Calculated properties

When W4Ti (space group R-3m) is calculated with GGA-PBEsol, the D(E) averaged from about 0.2 eV below to about 0.2 eV above EF is 0.443 states/eV per atom, the directionally averaged bare plasma frequency is 5.613 eV, the basal-plane Drude plasma energy ħω_p is 5.912 eV, the ωp ∥ c is 4.962 eV, the directionally averaged resistivity–mean free path product is 11.36 10⁻¹⁶ Ω m² and the resistivity–mean free path product in the basal plane is 10.32 10⁻¹⁶ Ω m². We ran r²SCAN on CaF2 (space group Pnma) (-2% uniaxial strain along [010]) and found that its E_strained − E_unstrained is 1.978 meV per atom and its uniaxial stress (tension positive) is -2.181 GPa. We ran GGA-PBE on Ru (space group Fm-3m) and found that its atomic volume is 14 Å³ per atom. As measured, Ru (P63/mmc) has a volume of 13.57 Å³/atom (diffraction). We ran GGA-PBE on Li2TaNbO6 (space group R-3) and found that its lattice constant a is 5.210 Å, its cell parameter along the c axis is 13.85 Å, its crystallographic density Dx is 5.870 g/cm^3 and its mean nearest-neighbour distance is 1.998 Å. When TiSiS4 (space group P-4m2) is calculated with GW (G₀W₀@PBE), the computed direct band gap is 2.601 eV. We ran LDA on antimony sulfoiodide (SbSI) (space group Pnma) (+0.75% strain applied along the [001] axis) (remark: doubtful) and found that its mh* (harmonic average over directions) is 0.571 m0. When Sr2CuO3 (space group Immm) (on the lattice of Ca2CuO3) is calculated with GGA-PBEsol, the mean nearest-neighbour distance is 2.039 Å and the average distance from the Sr site to its 7 nearest neighbors is 2.447 Å. We ran vdW-DF-cx on InGa2Al2P5 (space group Imm2) (-1.2% equibiaxial strain in (010)) and found that its electron band mass is 0.29 m0. When sodium disilicate (Na2Si2O5) (space group Ccc2) is calculated with GGA-PBE, the computed Eg is 4.4 eV. We ran revPBE on PdCoNi2 (space group F-43m) and found that its D(E) averaged from about 0.2 eV below to about 0.2 eV above EF is 1.211 states/eV per atom, its mean magnitude of the group velocity on the Fermi surface is 2.391 10⁵ m/s, its spin polarization near the Fermi level is -75.69 % and its largest single-site spin moment (m_max) is 2.050 Bohr magnetons. We ran CHGNet 0.3.0 (machine-learned potential) on ScInAl2N4 (space group P3m1) (-3% biaxial strain in (10-10), no Poisson relaxation) and found that its E_strained − E_unstrained is 26.03 meV per atom and its average of the two in-plane principal stresses (tension taken as positive) is -11.68 GPa. We ran r2SCAN+rVV10 on TaSi3Ge4 (space group P-43m) and found that its atomic volume is 23 Å³ per atom. We ran PBE+D3(BJ) on Sn2S3Te (space group P3m1) and found that its atomic volume is 25 Å³ per atom. When Cu3VI6O18 (space group P-1) is calculated with PBE+U, the atomic volume is 16 Å³ per atom. When silver sulfide (Ag2S) (space group Fm-3m) (in the Na2S lattice) is calculated with PBE+D3(BJ) (remark: doubtful), the lowest q = 0 optical phonon frequency ν_opt (minus sign if imaginary) is -106.5 cm^-1. When wurtzite zinc oxide (+1.5% biaxial strain in (0001), no Poisson relaxation) is calculated with GGA-PBEsol, the computed direct band gap is 0.698 eV. When unstrained ZnO (wurtzite, P63mc) is measured, the band gap is 3.2 eV. When MgZnSe2 (space group P3m1) is calculated with PBEsol+U, the computed direct band gap is 1.647 eV. When In3Al3Sb3PAs2 (space group Cm) (under 1 GPa) is calculated with CHGNet 0.3.0 (machine-learned potential) (remark: doubtful: it relaxed to a cell whose proportions differ from the given one's by over 8%), the atomic volume is 28 Å³ per atom. We ran LDA on CdZnCl4 (space group P2/m) (remark: doubtful) and found that its mh* (harmonic average over directions) is 1.261 m0. We ran PET-MAD-S 1.6 (machine-learned potential) on Pb5C3 (space group Pmm2) (remark: without LO-TO splitting) and found that its highest-frequency Γ mode without LO–TO splitting is 488 cm^-1. We ran LDA on VCo3 (space group I4/mmm) and found that its net magnetization is 0.3 μ_B/atom. When YBiSc2In2N6 (space group C2) (under 2 GPa) is calculated with HSE03, the computed direct band gap is 2.015 eV. When a 2D form of Ge2SSe (uniaxial Δa/a0 = +2%, with a the shortest lattice vector) is calculated with HSE, the computed Eg is 1.5 eV. We ran SevenNet-l3i5 (machine-learned potential) on yttrium tantalate (YTaO4) (space group Cmmm) and found that its Voigt–Reuss–Hill shear modulus is 72.21 GPa and its Young's modulus (Voigt–Reuss–Hill average) is 190.0 GPa. When YTaO4 (P2/c) is measured, the Young's modulus is 182 GPa (film, nanoindentation).